Calculated properties

We ran HSE on the (110) surface of SrScAgSSe2 (space group Cmcm) (7.7 Å film) and found that its computed minimum direct band gap is 2.720 eV.
When Ba₂Sn₃O₈ (1 1 0) (space group C2/m) (5.7 Å film) is calculated with r²SCAN, the computed minimum direct band gap is 2.701 eV.
When a sheet of SiP (space group R3m) (1 layer) is calculated with rVV10, the computed minimum direct band gap is 2.289 eV. Experimentally, bulk SiP (Cmc21) has a band gap of 1.71 eV.
When GaAl₃BAs₅ (1 0 0) (space group Imm2) (7.7 Å film) is calculated with HSE, the computed minimum direct band gap is 1.556 eV.
When IrSbS (1 0 0) (space group Pca2₁) (9.0 Å film) is calculated with HSE, the computed minimum direct band gap is 0.818 eV.
When RbHgTlCl₆ (11-20) (space group P312) (10.2 Å film) is calculated with HISS, the computed minimum direct band gap is 3.938 eV.
We ran HSE on ordered InP₀.₄As₀.₂Sb₀.₄ (1 0 0) (space group Imm2) (8.7 Å film) and found that its computed minimum direct band gap is 1.567 eV.
We ran GGA-PBEsol on AgZnPS₄ (1 0 0) (space group I-4) (5.7 Å film) and found that its computed minimum direct band gap is 2.466 eV. Measurements on bulk AgZnPS4 (Pna21) find a band gap of 2.76 eV (powder, optical gap).
We ran HSE12 on the (010) surface of IrSb2 (space group P21/c) (13.1 Å film) and found that its computed minimum direct band gap is 0.709 eV.
When Ca₂CdAsSb (space group Cmc2₁) is calculated with HSE, the computed minimum direct band gap is 1.323 eV.
We ran r²SCAN on Al₂GeS (1 1 0) (space group I-42d) (7.9 Å film) and found that its computed minimum direct band gap is 1.087 eV.
When ordered Cd₀.₅Zn₀.₅S (0 1 0) (space group Pna2₁) (11.9 Å film) is calculated with HISS, the computed minimum direct band gap is 3.545 eV.
We ran HSE on Ba₂HfS₂Se₂ (1 0 0) (space group I4/mmm) (9.8 Å film) and found that its computed minimum direct band gap is 2.305 eV.
When SrNiH₆ (11-20) (space group R-3m) (9.3 Å film) is calculated with r2SCAN+rVV10, the computed minimum direct band gap is 2.517 eV.
When ordered W₀.₅Mo₀.₅SeTe (space group C2/m) is calculated with r2SCAN+D3(BJ), the computed minimum direct band gap is 1.244 eV.
When MoSeTe (space group P6₃mc) is calculated with evGW0@r2SCAN, the computed minimum direct band gap is 1.670 eV.
We ran HISS on the (10-11) surface of SrBi2O6 (space group P63/mcm) (8.8 Å film) and found that its computed minimum direct band gap is 3.254 eV.
We ran SCAN+rVV10 on ordered ZnS₀.₂₅Se₀.₇₅ (space group P3m1) and found that its computed minimum direct band gap is 1.779 eV.
When ordered GaP₀.₅Sb₀.₅ (0 1 0) (space group Cm) (10.2 Å film) is calculated with MS-B86bl, the computed minimum direct band gap is 1.022 eV.
When ordered Ge₀.₂Si₀.₈ (1 0 1) (space group I4₁/amd) (11.5 Å film, hydrogen-capped) is calculated with HSE, the computed minimum direct band gap is 1.660 eV.
When ordered CdS₀.₄Se₀.₆ (space group I-4m2) is calculated with HSE, the computed minimum direct band gap is 1.637 eV.
When a 2D form of Sn₃Se₂S₄ (space group P-1) (2 layers) is calculated with r2SCAN+D3(BJ), the computed minimum direct band gap is 1.642 eV.
When a 2D form of ordered PtS₀.₅Se₁.₅ (space group Cm) (2 layers) is calculated with HSE06+D3(BJ), the computed minimum direct band gap is 1.456 eV.
When CsBr (10-10) (space group P6₃/mmc) (12.9 Å film) is calculated with MS2, the computed minimum direct band gap is 4.325 eV. Experimentally, bulk CsBr (CsCl type, Pm-3m) has a band gap of 7.3 eV (mostly low-temperature values).